formula  space group  method  V/N [Å³/atom]  measured
cubic Cu3MnSe4  P-43m, No. 215  DFT (r2SCAN)  22  -
monoclinic CaLa2B10O19  C2, No. 5  DFT (r2SCAN)  10  volume 10.33 Å³/atom (diffraction)